First-principles data

Crystal	Space group	Theory	Remark	Result	lab value
PdAgSn4	P4/mmm	MACE-MPA-0 (machine-learned potential)	-	arithmetic mean of the Voigt and Reuss shear moduli 17.39 GPa; Hill-averaged Young's modulus 47.73 GPa; elastic stiffness coefficient c11 85.30 GPa; elastic stiffness coefficient c12 57.55 GPa; elastic stiffness coefficient c13 46.74 GPa; elastic stiffness coefficient c33 89.96 GPa	-
CaNbNO2	P4mm	PET-OMAD-S (machine-learned potential)	-	arithmetic mean of the Voigt and Reuss shear moduli 45.86 GPa; Hill-averaged Young's modulus 119.8 GPa; elastic stiffness coefficient c11 240.0 GPa; elastic stiffness coefficient c12 67.58 GPa; elastic stiffness coefficient c13 87.29 GPa; elastic stiffness coefficient c33 89.38 GPa	-
HfZrTi2As2	I4mm	MACE-MPA-0 (machine-learned potential)	-	arithmetic mean of the Voigt and Reuss shear moduli 79.21 GPa; Hill-averaged Young's modulus 204.0 GPa; elastic stiffness coefficient c11 214.7 GPa; elastic stiffness coefficient c12 132.7 GPa; elastic stiffness coefficient c13 114.2 GPa; elastic stiffness coefficient c33 299.3 GPa	-
CGeSi4	Cm	PET-OMat-S (machine-learned potential)	-	arithmetic mean of the Voigt and Reuss shear moduli 70.59 GPa; Hill-averaged Young's modulus 173.1 GPa; isotropic Poisson ratio (VRH) 0.226; empirical Vickers hardness estimate 10.66 GPa; v_L (polycrystal) 7.885 km s⁻¹; speed of sound (shear waves, polycrystal) 4.690 km s⁻¹	-
Mg2ZnN2	C2/m	SevenNet-l3i5 (machine-learned potential)	-	arithmetic mean of the Voigt and Reuss shear moduli 36.33 GPa; Hill-averaged Young's modulus 95.74 GPa; isotropic Poisson ratio (VRH) 0.318; v_L (polycrystal) 6.321 km s⁻¹; speed of sound (shear waves, polycrystal) 3.267 km s⁻¹; elastic Debye temperature θ_D 453.3 K	-
Ca3Mg2Cu2As4	P-3m1	DFT (PBEsol)	-	arithmetic mean of the Voigt and Reuss shear moduli 43.37 GPa; Hill-averaged Young's modulus 105.6 GPa; elastic stiffness coefficient c11 140.9 GPa; elastic stiffness coefficient c12 44.49 GPa; elastic stiffness coefficient c13 30.06 GPa	-
Pt2CuAl	Cmmm	PET-MAD-S 1.6 (machine-learned potential)	-	arithmetic mean of the Voigt and Reuss shear moduli 83.61 GPa; Hill-averaged Young's modulus 218.1 GPa; ΔE relative to I4/mmm 55.86 meV atom⁻¹; isotropic Poisson ratio (VRH) 0.304; v_L (polycrystal) 4.539 km s⁻¹; speed of sound (shear waves, polycrystal) 2.408 km s⁻¹	-
CrMo2Rh6Pt3	C2/m	SevenNet-0 (machine-learned potential)	-	arithmetic mean of the Voigt and Reuss shear moduli 64.22 GPa; Hill-averaged Young's modulus 177.0 GPa; highest zone-center phonon frequency of the computed cell 195.1 cm⁻¹; isotropic Poisson ratio (VRH) 0.378; v_L (polycrystal) 4.897 km s⁻¹; speed of sound (shear waves, polycrystal) 2.167 km s⁻¹	-
Ti3Ru2CoAl3	P-62m	MACE-MPA-0 (machine-learned potential)	-	arithmetic mean of the Voigt and Reuss shear moduli 46.10 GPa; Hill-averaged Young's modulus 125.0 GPa; elastic stiffness coefficient c11 196.2 GPa; elastic stiffness coefficient c12 136.8 GPa; elastic stiffness coefficient c13 105.7 GPa; elastic stiffness coefficient c33 214.0 GPa	-
AlGa3P3Sb	P3m1	GFN1-xTB (tight binding)	-	arithmetic mean of the Voigt and Reuss shear moduli 30.43 GPa; Hill-averaged Young's modulus 79.04 GPa; elastic stiffness coefficient c11 108.9 GPa; elastic stiffness coefficient c12 48.92 GPa; elastic stiffness coefficient c13 34.33 GPa; elastic stiffness coefficient c33 136.9 GPa	-
TiRuTe	F-43m	DFT (PBEsol)	-	arithmetic mean of the Voigt and Reuss shear moduli 57.84 GPa; Hill-averaged Young's modulus 155.2 GPa; elastic stiffness coefficient c11 243.0 GPa; elastic stiffness coefficient c12 123.9 GPa; elastic stiffness coefficient c44 56.71 GPa	-
Hg7Se5Te2	R3m	PET-OMat-S+D3(BJ) (machine-learned potential)	-	arithmetic mean of the Voigt and Reuss shear moduli 12.61 GPa; Hill-averaged Young's modulus 34.53 GPa; elastic stiffness coefficient c11 65.42 GPa; elastic stiffness coefficient c12 34.21 GPa; elastic stiffness coefficient c13 31.27 GPa; elastic stiffness coefficient c33 71.33 GPa	-
calcite lutetium borate	R-3c	DFT (PBEsol)	-	arithmetic mean of the Voigt and Reuss shear moduli 66.04 GPa; Hill-averaged Young's modulus 173.5 GPa; elastic stiffness coefficient c11 294.0 GPa; elastic stiffness coefficient c12 126.5 GPa; elastic stiffness coefficient c13 111.2 GPa; elastic stiffness coefficient c33 171.8 GPa	-
GaB4As4Sb	Imm2	DFT (PBEsol)	-	arithmetic mean of the Voigt and Reuss shear moduli 88.18 GPa; Hill-averaged Young's modulus 209.9 GPa; isotropic Poisson ratio (VRH) 0.190; empirical Vickers hardness estimate 13.32 GPa; v_L (polycrystal) 6.448 km s⁻¹; speed of sound (shear waves, polycrystal) 3.989 km s⁻¹	-
CoNiRu4	P4/mmm	MACE-MPA-0 (machine-learned potential)	-	arithmetic mean of the Voigt and Reuss shear moduli 143.1 GPa; Hill-averaged Young's modulus 360.5 GPa; elastic stiffness coefficient c11 463.1 GPa; elastic stiffness coefficient c12 103.3 GPa; elastic stiffness coefficient c13 184.1 GPa; elastic stiffness coefficient c33 380.5 GPa	-
NaLaTe2	R-3m	PET-MAD-S 1.6 (machine-learned potential)	-	arithmetic mean of the Voigt and Reuss shear moduli 16.89 GPa; Hill-averaged Young's modulus 42.14 GPa; elastic stiffness coefficient c11 57.95 GPa; elastic stiffness coefficient c12 17.15 GPa; elastic stiffness coefficient c13 16.18 GPa; elastic stiffness coefficient c33 39.56 GPa	-
Ti3Mo3N4	P4mm	PET-OMat-S (machine-learned potential)	-	arithmetic mean of the Voigt and Reuss shear moduli 103.2 GPa; Hill-averaged Young's modulus 273.3 GPa; elastic stiffness coefficient c11 415.6 GPa; elastic stiffness coefficient c12 232.3 GPa; elastic stiffness coefficient c13 152.2 GPa; elastic stiffness coefficient c33 424.4 GPa	-
Au2MgSiS4	Pmn2_1	PET-MAD-S 1.6 (machine-learned potential)	-	arithmetic mean of the Voigt and Reuss shear moduli 13.08 GPa; Hill-averaged Young's modulus 33.53 GPa; isotropic Poisson ratio (VRH) 0.282; v_L (polycrystal) 2.806 km s⁻¹; speed of sound (shear waves, polycrystal) 1.546 km s⁻¹; elastic Debye temperature θ_D 183.7 K	-
MgV3N	Pm-3m	SevenNet-0 (machine-learned potential)	-	arithmetic mean of the Voigt and Reuss shear moduli 66.82 GPa; Hill-averaged Young's modulus 183.5 GPa; elastic stiffness coefficient c11 364.6 GPa; elastic stiffness coefficient c12 179.3 GPa; elastic stiffness coefficient c44 53.56 GPa; isotropic Poisson ratio (VRH) 0.373	-
Mg6ZrO8	Fm-3m	PBEsol+U+D3(BJ)-ATM	-	arithmetic mean of the Voigt and Reuss shear moduli 98.25 GPa; Hill-averaged Young's modulus 237.9 GPa; elastic stiffness coefficient c11 236.1 GPa; elastic stiffness coefficient c12 87.70 GPa; elastic stiffness coefficient c44 118.6 GPa	-
CaCdZn2Se4	Pmm2	PET-OMat-S (machine-learned potential)	doubtful: the cell is unstable against strain in DFT	arithmetic mean of the Voigt and Reuss shear moduli 10.02 GPa; Hill-averaged Young's modulus 27.97 GPa; isotropic Poisson ratio (VRH) 0.396; v_L (polycrystal) 3.617 km s⁻¹; speed of sound (shear waves, polycrystal) 1.499 km s⁻¹; elastic Debye temperature θ_D 166.5 K	-
AuCuSi	F-43m	SevenNet-l3i5 (machine-learned potential)	-	arithmetic mean of the Voigt and Reuss shear moduli 27.39 GPa; Hill-averaged Young's modulus 77.05 GPa; elastic stiffness coefficient c11 164.9 GPa; elastic stiffness coefficient c12 123.4 GPa; elastic stiffness coefficient c44 32.98 GPa; isotropic Poisson ratio (VRH) 0.406	-
LiCdP	R-3m	DFT (PBEsol)	-	arithmetic mean of the Voigt and Reuss shear moduli 34.12 GPa; Hill-averaged Young's modulus 84.48 GPa; elastic stiffness coefficient c11 113.3 GPa; elastic stiffness coefficient c12 32.59 GPa; elastic stiffness coefficient c13 26.87 GPa	-
KNaCaSn	F-43m	PET-OMat-S (machine-learned potential)	-	arithmetic mean of the Voigt and Reuss shear moduli 13.91 GPa; Hill-averaged Young's modulus 33.79 GPa; elastic stiffness coefficient c11 35.71 GPa; elastic stiffness coefficient c12 11.71 GPa; elastic stiffness coefficient c44 15.36 GPa; isotropic Poisson ratio (VRH) 0.214	-
Ba2HFCl2	P-4m2	optB88-vdW	-	arithmetic mean of the Voigt and Reuss shear moduli 20.30 GPa; Hill-averaged Young's modulus 52.90 GPa; elastic stiffness coefficient c11 75.12 GPa; elastic stiffness coefficient c12 26.59 GPa; elastic stiffness coefficient c13 34.21 GPa	-
TiIrPtCo	Pmmm	PET-OMat-S (machine-learned potential)	-	arithmetic mean of the Voigt and Reuss shear moduli 145.2 GPa; Hill-averaged Young's modulus 358.7 GPa; isotropic Poisson ratio (VRH) 0.235; v_L (polycrystal) 5.312 km s⁻¹; speed of sound (shear waves, polycrystal) 3.125 km s⁻¹; elastic Debye temperature θ_D 429.9 K	-
Ga3AlSb3As	Cm	MACE-MPA-0 (machine-learned potential)	-	arithmetic mean of the Voigt and Reuss shear moduli 26.88 GPa; Hill-averaged Young's modulus 68.58 GPa; highest zone-center phonon frequency of the computed cell 302.5 cm⁻¹; isotropic Poisson ratio (VRH) 0.276; empirical Vickers hardness estimate 4.058 GPa; v_L (polycrystal) 4.174 km s⁻¹	-
Ti4WV3C4	R3m	PET-OMAD-S (machine-learned potential)	doubtful: the cell is unstable against strain in DFT	arithmetic mean of the Voigt and Reuss shear moduli 34.68 GPa; Hill-averaged Young's modulus 97.50 GPa; elastic stiffness coefficient c11 276.1 GPa; elastic stiffness coefficient c12 137.3 GPa; elastic stiffness coefficient c13 104.9 GPa; elastic stiffness coefficient c33 307.0 GPa	-
In2BiSbSe4	P2/m	SOGGA	-	arithmetic mean of the Voigt and Reuss shear moduli 18.68 GPa; Hill-averaged Young's modulus 49.06 GPa; isotropic Poisson ratio (VRH) 0.313; v_L (polycrystal) 3.144 km s⁻¹; speed of sound (shear waves, polycrystal) 1.640 km s⁻¹; elastic Debye temperature θ_D 184.0 K	-
diamond-cubic germanium	Fd-3m	DFT (r2SCAN)	-	arithmetic mean of the Voigt and Reuss shear moduli 54.18 GPa; Hill-averaged Young's modulus 129.7 GPa; elastic stiffness coefficient c11 125.7 GPa; elastic stiffness coefficient c12 44.13 GPa; elastic stiffness coefficient c44 65.53 GPa	shear modulus = 55.3 GPa, Young's modulus = 138 GPa, C11 = 129 GPa (diamond), C12 = 48.26 GPa (diamond, single crystal, 298 K, adiabatic), C44 = 67 GPa (diamond, single crystal)
Sc5Nb2O12	C2/m	MACE-MPA-0 (machine-learned potential)	-	arithmetic mean of the Voigt and Reuss shear moduli 55.58 GPa; Hill-averaged Young's modulus 147.6 GPa; isotropic Poisson ratio (VRH) 0.328; v_L (polycrystal) 7.025 km s⁻¹; speed of sound (shear waves, polycrystal) 3.556 km s⁻¹; elastic Debye temperature θ_D 518.6 K	-
lithium hexafluorosilicate	P-31m	PET-MAD-S 1.6 (machine-learned potential)	-	arithmetic mean of the Voigt and Reuss shear moduli 48.12 GPa; Hill-averaged Young's modulus 117.1 GPa; elastic stiffness coefficient c11 125.0 GPa; elastic stiffness coefficient c12 32.36 GPa; elastic stiffness coefficient c13 33.78 GPa; elastic stiffness coefficient c33 177.9 GPa	-